Computed values

1. Si2 Th3 (P4/mbm): r²SCAN a 7.860 Å, length of lattice vector c 4.168 Å [observed: a = 7.841, c = 4.166 Å (tetragonal)]
2. Ga1 K1 Se4 Sn1 (I222): AM05 a 6.446 Å, b 8.459 Å, length of lattice vector c 8.422 Å
3. Eu1 Ge1 K2 Se5 (P2₁/c): GGA-PBEsol a 11.733 Å, b 9.854 Å, length of lattice vector c 8.711 Å, ∠(a, c) 89.85 °
4. scandium orthoaluminate perovskite: GGA-PBEsol a 5.220 Å, b 7.209 Å, length of lattice vector c 4.918 Å [observed: a = 5.232, b = 7.204, c = 4.937 Å (diffraction, on the paper's own axes)]
5. C15 HfCo₂: vdW-DF3-opt2 a 6.802 Å [observed: a = 6.896 Å (C15, 298 K)]
6. cubic perovskite potassium zinc trifluoride: vdW-DF3-opt2 a 4.067 Å [observed: a = 4.06 Å (E2_1 (perovskite type))]
7. hexagonal La2O2S (P-3m1): HSE a 4.045 Å, length of lattice vector c 6.945 Å [observed: a = 4.062, c = 6.943 Å (hexagonal)]
8. ε-FeSi (P213): HSE06+D3 a 4.427 Å [observed: a = 4.476 Å (FeSi type (B20))]
9. rock-salt cobaltous oxide (Fm3̄m): PBE0 a 4.250 Å [observed: a = 4.26 Å (rock-salt, high and intermediate temperatures, above 284 K)]
10. CsCl-type ErAu: RPBE a 3.605 Å [observed: a = 3.535 Å (CsCl type, 298 K)]
11. hcp elemental cadmium: vdW-DF-cx a 2.950 Å, length of lattice vector c 5.613 Å [observed: a = 2.979, c = 5.619 Å (hexagonal)]
12. KFeO2 (Pbca): LAK a 5.608 Å, b 11.262 Å, length of lattice vector c 15.916 Å [observed: a = 5.577, b = 11.227, c = 15.89 Å (diffraction, on the paper's own axes)]